| Compound | Symmetry | Functional | Formation energy from the elements [eV/atom] | observed |
|---|---|---|---|---|
| aluminium orthovanadate (AlVO4) | P2/c | r2SCAN meta-GGA | -2.79 | - |
| Y2CuZnAs2O2 | P-4m2 | r2SCAN meta-GGA | -1.98 | - |
| La2Ni3Ga | Fmmm | r2SCAN meta-GGA | -0.37 | - |
| PdZn2In | P63/mmc | r2SCAN meta-GGA | -0.25 | - |
| TlCu(CO3)(OH) | P63/m | r²SCAN+U+rVV10 | -1.18 | - |
| Pb4RhSb3O13 | R3m | r2SCAN meta-GGA | -1.44 | - |
| Mg2NbGa4 | I4/mmm | r2SCAN meta-GGA | -0.17 | - |
| ScRhIrIn | F-43m | r2SCAN meta-GGA | -0.84 | - |
| KBSe4 | C2/c | r²SCAN+rVV10 | -0.51 | - |
| Sc2HfGe2 | P4/mbm | r2SCAN meta-GGA | -0.77 | - |
| Sc2Cu3Ga | Fmmm | r2SCAN meta-GGA | -0.35 | - |
| TiIr2Be | Fm-3m | r2SCAN meta-GGA | -0.89 | - |
| Ti2Nb6Sn | C2/m | r2SCAN meta-GGA | -0.08 | - |
| TlInPo2 | I4/mcm | r²SCAN+rVV10 | -0.33 | - |
| MoPt2-type VPt2 | Immm | r2SCAN meta-GGA | -0.61 | formation enthalpy = -111.6 kJ/mol (direct synthesis calorimetry at 1473 K) |
| HfZr2Pd4Sb4 | I-42m | r2SCAN meta-GGA | -0.81 | - |
| Ni2CrSe3 | P21/m | r²SCAN+rVV10 | -0.43 | - |
| KCd2AtO6 | R3 | r2SCAN meta-GGA | -0.90 | - |
| Ti6PdSn2 | P-62m | r2SCAN meta-GGA | -0.35 | - |
| rock salt strontium polonide | - | r²SCAN+rVV10 | -1.76 | - |
| NiZnAl4 | I41/amd | r2SCAN meta-GGA | -0.27 | - |
| Y5Al3 | P63/mcm | r2SCAN meta-GGA | -0.33 | - |
| SrMgInAl2 | Imm2 | r2SCAN meta-GGA | -0.30 | - |
| C22H12Br4FeO2S16 | P1 | r²SCAN+rVV10 | 0.01 | - |
| Y5IrPd4 | P4/mmm | r2SCAN meta-GGA | -0.89 | - |
| Sc11Rh4Al9 | Cmmm | r2SCAN meta-GGA | -0.71 | - |
| CuHP2O6 | C2/c | r²SCAN+rVV10 | -1.80 | - |
| Cd2ZnCl6 | C2/c | r²SCAN+rVV10 | -1.37 | - |
| Ba2SnTe3 | C2/c | r²SCAN+rVV10 | -1.45 | - |
| Tl2ScPaSe4 | P2/m | r²SCAN+rVV10 | -1.27 | - |
| Sr2ZnGe3 | P63/mmc | r2SCAN meta-GGA | -0.60 | - |
| YNi2Ga5 | Immm | r2SCAN meta-GGA | -0.51 | - |